Calculated properties

| formula | space group | system | experiment | theory | remark | result |
|---|---|---|---|---|---|---|
| PdCoAs (010) | Pnma, #62 | 3.7 Å thick | - | GGA-PBEsol | - | N(E) within ~0.2 eV of EF 0.963 states/eV per atom |
| FePS3 | C2/m, #12 | sheet, 1 ML | - | rev-vdW-DF2 | - | E_f -0.3 eV per atom |
| MgZnO2 | P3m1 | In substituting for Mg (site 1 of 2), 1 in 8 | - | PET-MAD-S 1.6 (machine-learned potential) | - | ΔE_sub 3.5 eV |
| AlB3N4 (11-20) | P3m1, #156 | 5.4 Å thick | - | PET-OMAD-S (machine-learned potential) | - | surface energy per unit area 0.5 J/m2 |
| MgGeN2 (10-10) | R-3m, #166 | 5.1 Å thick | MgGeN2 (Pna21): band gap 4.28 eV (film, optical transmittance) | revTPSS | - | computed Eg 0.0 eV |
| Ni2Fe3Mn | P4/mmm, #123 | Cu_Ni defect, dopant: Cu, 25% | - | GGA-PBEsol | doubtful | N(E) within ~0.4 eV of EF 1.053 states/eV per atom; spin polarization around the Fermi energy -13.86 %; net spin magnetic moment per cell 11.92 Bohr magnetons; highest spin moment of any atom 2.495 Bohr magnetons |
| Sn3S5Se | R3, #146 | - | - | PET-OMat-S+D3(BJ) (machine-learned potential) | - | C44 4.76 GPa; polycrystalline Poisson's ratio ν (Hill average) 0.254 |
| Zn3MgO4 (11-20) | P3m1, #156 | 4.9 Å thick | - | vdW-DF-C09 | doubtful: it includes the strain energy of another functional's geometry | surface energy per unit area 1.5 J/m2 |
| B2 NiAl | Pm-3m | In substituting for Al, 1 in 16 | - | LDA | - | unit-cell edge length a 2.855 Å; mean distance between the dopant and its 8 nearest neighbours 2.551 Å; ΔV/V (per-atom volumes) 1.830 % |
| In5P4As | R3m, #160 | - | - | SevenNet-l3i5 (machine-learned potential) | - | K0 59 GPa |
| C15 Fe2Hf | Fd-3m, #227 | O_i (q = 0) defect, 24-atom host supercell | - | r²SCAN | - | N(E) within ~0.4 eV of EF 0.485 states/eV per atom; spin polarization around the Fermi energy -8.87 %; net spin magnetic moment per cell 29.71 Bohr magnetons; highest spin moment of any atom 2.485 Bohr magnetons |
| TaHfSi2 (11-20) | R-3m, #166 | 7.3 Å thick | - | GGA-PBEsol | - | electron work function 4.5 eV |
| BiPO4 (001) | Cmcm, #63 | 3.6 Å thick | - | PET-MAD-S 1.6 (machine-learned potential) | - | surface energy per unit area 0.4 J/m2 |
| PtSnS2Se2 | P-3m1, #164 | - | - | PBE+D3(BJ) | - | unit-cell edge length a 3.726 Å; unit-cell edge length c 10.64 Å |
| TiSiO4 | F-43m, #216 | Bi_Ti defect, 1/4 substitution | - | GGA-PBE | - | net spin magnetic moment per cell 1 Bohr magnetons; highest spin moment of any atom 0.242 Bohr magnetons |
| Co2PtPdSi4 | Pm | neutral Pt-on-Co antisite (next to 2 Co, 2 Pd and 6 Si), 32-atom cell | - | GGA-PBE | - | N(E) within ~0.4 eV of EF 0.253 states/eV per atom |
| LiC | Immm | Ga substituting for C, 1 in 16 | - | HSE06@PBE | - | computed energy gap between occupied and unoccupied states 1.445 eV; net spin magnetic moment per cell 1 Bohr magnetons; highest spin moment of any atom 0.186 Bohr magnetons |
| galena (PbS) | Fm-3m | (001) surface, 14.7 Å film | - | PW91 | doubtful: it includes the strain energy of another functional's geometry | surface energy per unit area 0.2 J/m2 |
| CoPt2Ni | Pmmm | - | - | MACE-MPA-0 (machine-learned potential) | - | volume per atom 14 Å³ per atom |
| TiHfN | Cmmm, #65 | - | - | PET-OMat-S (machine-learned potential) | - | volume per atom 14 Å³ per atom |
| 1T-SnSSe | - | sheet, thickness of 5 layers | - | revPBE+D3(BJ) | doubtful | ionization potential 5.1 eV |
| Mn2Na14O9 | P-3, #147 | V_Na (q = 0) defect (site 3 of 3), 25-atom cell, chemical potentials of the pure elements | - | r²SCAN | - | defect formation enthalpy ΔHf 1.1 eV |
| Ru2PAs (010) | Pmc21, #26 | 6.5 Å thick | - | GGA-PBEsol | - | N(E) within ~0.2 eV of EF 0.581 states/eV per atom |
| zincblende GaAs (110) | F-43m, #216 | 10.0 Å thick | surface energy 0.76 J/m² ((110) face, fracture surface energy) | r²SCAN | doubtful: it includes the strain energy of another functional's geometry | surface energy per unit area 0.7 J/m2 |